LuMoN$_3$ [#40]
functional: DD-r²SCANH
calculated band-gap energy: 1.95 eV

Ba4CuAuSb2 [P4/mmm], on the lattice of Ba4CuAuAs2
functional: DFT-r2SCAN
calculated band-gap energy: 0.54 eV

CrVO4-type GaPO$_4$ [#63], on the lattice of AlPO4
functional: evGW0@r²SCAN
calculated band-gap energy: 6.95 eV
measured: unstrained GaPO4 (P3121): band gap = 7.1 eV

Mg2In2O5 [P63/mmc]
functional: WC
calculated band-gap energy: 1.48 eV

Cu$_9$Hg$_2$Ge [#123]
functional: DFT-HSE06
calculated band-gap energy: 0.00 eV

RbAuCl$_4$ [#14], on the lattice of KAuCl4
functional: optB88-vdW
calculated band-gap energy: 0.95 eV
measured: unstrained RbAuCl4 (layered ABX4 type, monoclinic, C2/c): optical gap = 2.37 eV (powder absorption spectroscopy)

AgBi [#63], on the lattice of AgSn
functional: rSCAN
calculated band-gap energy: 0.00 eV
measured: unstrained AgBi (phase not stated): band gap = 0 eV (a metal, no gap)

Sn$_3$TaTeSe$_7$ [#6]
functional: HISS
calculated band-gap energy: 0.00 eV